[r²SCAN] ordered Ta₀.₅Nb₀.₅Mo (Cmm2), (010) surface, 11.4 Å thin film: surface energy per unit area = 2.69 J/m^2
[r²SCAN] BaIr4Ge6 (I-42m): mean atomic volume = 18.6 Å³/atom
[r²SCAN] RaCd2P2 (I4/mmm), (101) surface, 12.2 Å film: electron affinity = 3.71 eV
[TM] LaTaN2O (P21/m): computed lowest direct band-gap energy E_dir = 2.641 eV [experiment: LaTaN2O (alloy, Imma): band gap 2.0 eV (optical measurement)]
[GGA-PBEsol] FePd2Ni5 (I4/mmm), neutral Pd vacancy, 32-atom cell, from the pure elements: defect formation enthalpy ΔHf = 1.44 eV
[GGA-PBEsol] CoPd3 (I4/mmm), (100) surface, 5.7 Å film: avg. NN distance rNN = 2.613 Å, vertical distance between the film's topmost and bottommost nuclei = 3.842 Å, minimum atomic pair distance r_min = 2.551 Å
[r²SCAN] Zr3Ta2AlC2 (P3m1), neutral Zr vacancy (site 2 of 3), 32-atom cell: electronic DOS in a window of about ±0.4 eV centered on the Fermi energy = 0.670 states/eV per atom
[PBEsol+D3(BJ)] SrSnS₂ (P2₁/m), (010) surface, 8.3 Å thin film: electron affinity = 3.02 eV